Na2PtAs2 in P21/c was studied in HSE06 hybrid DFT, where its computed minimum direct band gap equals 1.19 eV.
TlGaF4 in P4/mbm was studied in HSE06 hybrid DFT, where its computed minimum direct band gap equals 5.52 eV.
Measurements on MgTe (F-43m) find a band gap of 3.5 eV (quoted in the Experimental column of Table 1). B3 MgTe was studied in DFT (PBEsol), where its computed minimum direct band gap equals 2.34 eV.
When K2HgSnSe4 (tetragonal) is measured, the density is 5.237 g/cm³ (calculated from X-ray cell). K2HgSnSe4 in I-42m was studied in HSE06 hybrid DFT, where its computed minimum direct band gap equals 2.45 eV, its D_calc equals 5.00 g/cc and its signed distance to the hull of all other phases (positive above) equals 3 meV/atom.
KNa2Zn3Sb3 in R32 was studied in HSEsol, where its computed minimum direct band gap equals 1.15 eV, its D_calc equals 4.20 g/cc and its signed distance to the hull of all other phases (positive above) equals 54 meV/atom.
Within r2SCAN+rVV10, BrF5 in I4 is found to have a computed minimum direct band gap of 4.22 eV.
KNaMg2H6 in P-31m was studied in HSE06 hybrid DFT, where its computed minimum direct band gap equals 4.58 eV, its D_calc equals 1.25 g/cc and its signed distance to the hull of all other phases (positive above) equals 54 meV/atom.
Within r2SCAN meta-GGA, TlAlF4 in I4/mcm is found to have a computed minimum direct band gap of 4.71 eV.
KBeAs in P-6m2 was studied in HSE06 hybrid DFT, where its computed minimum direct band gap equals 1.82 eV.
Within r2SCAN meta-GGA, Na3Tl5S8 in C2 is found to have a computed minimum direct band gap of 1.44 eV.
Within HSE06 hybrid DFT, BiHfO3F in P4/nmm is found to have a computed minimum direct band gap of 4.95 eV, a D_calc of 10.02 g/cc and a signed distance to the hull of all other phases (positive above) of 47 meV/atom.
In experiments on Al0.2Ga0.8As (alloy, F-43m), the band gap is 1.7 eV (film, host layers of quantum well solar cell). Within HSE06 hybrid DFT, Ga4AlAs5 in R3m is found to have a computed minimum direct band gap of 1.51 eV.
Within HSE06 hybrid DFT, Tl3BaInTe3 in Fmm2 is found to have a computed minimum direct band gap of 0.94 eV.
Within HSE06 hybrid DFT, LiAuF6 in R-3 is found to have a computed minimum direct band gap of 4.29 eV.
KAg3Te2 in P321 was studied in HSE06 hybrid DFT, where its computed minimum direct band gap equals 1.87 eV.
Within r2SCAN+U+rVV10, WSF4 in I4mm is found to have a computed minimum direct band gap of 4.05 eV.